DFT results

PET-OMat-S (machine-learned potential) run on monoclinic Sc2CuC2 (C2/m), -1% uniaxial strain along [001] (remark: doubtful: it relaxed to a cell whose proportions differ from the given one's by over 8%) finished: energy relative to the unstrained cell = 0.289 meV/atom, uniaxial stress, positive in tension = -0.807 GPa
r2SCAN50 run on monoclinic GaAl4BP6 (Cm) finished: computed band gap = 4.07 eV
SevenNet-l3i5 (machine-learned potential) run on tetragonal RuCu3Al (I4mm) (remark: without LO-TO splitting) finished: top optical phonon = 296 cm⁻¹
vdW-DF2 run on orthorhombic Tl2MnFCl3 (Immm) (remark: not the ground state) finished: energy of formation = -1.85 eV per atom
optB88-vdW run on rhombohedral SrNbSb2 (R-3m) finished: density of states within about 0.2 eV of the Fermi level = 0.731 states/eV per atom, mean Fermi velocity = 2.900 10⁵ m/s
r2SCAN+D3(BJ) run on monoclinic CH7N7O4 (Pc), at 1.5 GPa finished: volume = 8.4 Å³ per atom [lab value: CH7N7O4 (Pc) at ambient pressure: volume 9.59 Å³/atom (293 K, diffraction)]
BEEF-vdW run on Sr4CuO5 (I4/m) finished: largest spin moment on one atom = 0.516 μB
PBEsol+D3 run on tetragonal sulfuric anhydride (P-42_1c), at 4 GPa finished: computed band gap = 5.96 eV
MACE-MPA-0 (machine-learned potential) run on rhombohedral CaZnCdWO6 (R3) (remark: without LO-TO splitting) finished: top optical phonon = 782 cm⁻¹
HSE06 run on LaAgSbF (P4/nmm) finished: computed smallest direct gap = 0.268 eV
r²SCAN run on orthorhombic Pt5Cu7 (Cmmm), on the lattice of Ni5Cu7 finished: density of states within about 0.4 eV of the Fermi level = 0.502 states/eV per atom, shear modulus (Hill average) = 104.0 GPa, Young's modulus (Hill average) = 291.6 GPa, Poisson's ratio (Hill average) = 0.402, longitudinal speed of sound in a polycrystal = 5.958 km/s, transverse speed of sound in a polycrystal = 2.411 km/s
LDA run on tetragonal BaRu2SiP (I4mm), -3% uniaxial strain along [001] finished: volume = 18.5 Å³ per atom
HSEsol run on tetragonal MgSnSTe (P4/mmm), at 2 GPa finished: computed band gap = 0.00 eV
mBJ run on trigonal CaHfN2O8 (P-3) finished: computed smallest direct gap = 5.397 eV
MACE-MPA-0 (machine-learned potential) run on orthorhombic rubidium lead tribromide (Pnma) finished: volume = 38.6 Å³ per atom
r²SCAN run on rhombohedral CdZn5S4Te2 (R3) finished: mean electron mass = 0.18 electron masses